Computed values

Calculations on the (11-20) surface of Ba2AuO2I (space group R-3m) (10.8 Å film) with HSE06 yield a theoretical band gap of 3.08 eV.
With HSEsol, we obtain for a (10-10)-oriented hexagonal NiWP2 surface (space group P6_3/mmc) (8.6 Å film) a theoretical band gap of 0.00 eV.
Calculations on a (110)-oriented monoclinic copper antimony disulfide surface (space group C2/c) (9.8 Å film) with HSE06 yield a theoretical band gap of 0.88 eV. In the lab, bulk CuSbS2 (Pnma) shows a band gap of 1.4 eV (powder, diffuse reflectance).
With HSE06, we obtain for tetragonal Ta2Sn (space group I4/mmm) a theoretical band gap of 0.00 eV.